{"formula": "AuGa", "sg": "Pnma", "case": "(001) surface plane, thickness t = 12.7 Å", "xc": "rVV10", "remark": "doubtful: it includes the strain energy of another functional's geometry", "surface energy γ [J/m²]": 0.99}
{"formula": "ZrTa₂C₃", "sg": "P3̄m1", "case": "(101̄0) surface plane, thickness t = 11.1 Å", "xc": "GGA-PBE", "computed electronic band gap [eV]": 0.00}
{"formula": "RuSeTe", "sg": "Pmn21", "case": "(100) surface, 7.9 Å film", "xc": "RPBE", "valence band maximum below the vacuum level [eV]": 4.50}
{"formula": "briartite (Cu₂FeGeS₄)", "case": "neutral missing germanium atom (v(Ge)), 32 atoms per supercell, pure elements as reference", "xc": "PET-OMat-S (machine-learned potential)", "remark": "not the ground state", "ΔE_f [eV]": 1.59}
{"formula": "ZrTi₂N₃", "sg": "P3̄m1", "case": "neutral missing titanium atom (v(Ti)), 24 atoms per supercell, pure elements as reference", "xc": "r²SCAN", "ΔE_f [eV]": 3.52}
{"formula": "fcc La", "sg": "Fm-3m", "case": "(001) surface, 20.4 Å film", "xc": "GGA-PBE", "work function φ [eV]": 2.80, "lab value": "La (P63/mmc): work function = 3.5 eV (photoelectric measurement)"}
{"formula": "In₂Sc₃GaN₆", "sg": "Cm", "xc": "GGA-PBEsol", "cell volume per atom [A^3/atom]": 14.1}
{"formula": "Hg2Zn3S5", "case": "(11-20) film, about 8 Å thick (on the ordered crystal's own axes), with Se for the outermost S", "xc": "r²SCAN+rVV10", "EA [eV]": 4.21}